PBEsol+D3(BJ) gives F3 Li1 Na2 (#164) a lowest optical phonon at the zone centre (negative if imaginary) of 152.2 cm⁻¹.
DFT (PBEsol) predicts that Ag1 Au1 Bi2 Sn6 (#3) has a mean distance from the Ag site to its 8 nearest neighbours of 2.919 Å.
DFT (r2SCAN) predicts that ordered Si0.5Ge0.5 (#156) ((10-10) biaxial strain, ε_∥ = +2%, ε_⊥ = 0) has a hole mass (harmonic mean over directions) of 0.124 m_e, an energy relative to the unstrained cell of 10.89 meV/atom and a mean in-plane stress, positive in tension of 3.901 GPa.
optB86b-vdW+U gives rhombohedral BaTiO3 (R3m) (+1.6% biaxial strain in the (0001) plane, other dimensions held) (remark: doubtful) an energy relative to the unstrained cell of 7.750 meV/atom and a mean in-plane stress, positive in tension of 6.164 GPa.
DFT (r2SCAN) predicts that Cr3 Na2 O8 Sn1 (#186) has a largest spin moment on one atom of 2.700 μB.
DFT (PBEsol) predicts that Ni1 Pd1 (#166) has a net moment of 0.5 μB/atom.
DFT (PBE) predicts that Ge2 In6 O9 Pt1 (#225) ((001) in-plane biaxial strain of +0.5%) has a volume of 15 Å³/atom. Experiment gives unstrained Ge2 In6 O9 Pt1 (Fm-3m) a volume of 14.14 Å³/atom (293 K, diffraction).
DFT (PBE) predicts that Ni1 Pt1 (#166) ((0001) in-plane biaxial strain of +1%) (remark: doubtful) has an energy relative to the unstrained cell of 3.331 meV/atom.
SevenNet-l3i5 (machine-learned potential) gives Mo1 N2 Nb1 (#187) (remark: without LO-TO splitting) a top optical phonon of 682 cm-1.
PET-MAD-S 1.6 (machine-learned potential) predicts that rocksalt indium antimonide (#225) (uniaxial strain ε = +0.5% along [111]) has a volume of 28 Å³/atom. Experiment gives unstrained InSb (F-43m) a volume of 33.98 Å³/atom (diffraction).
DFT (PBEsol) gives ordered Sn0.5Ge0.5O2 (#14) a volume of 11 Å³/atom.
DFT-LDA predicts that ordered Hf0.5Ti0.5O2 (#119) ((110) in-plane biaxial strain of +1.5%) has a mean electron mass of 0.75 m_e.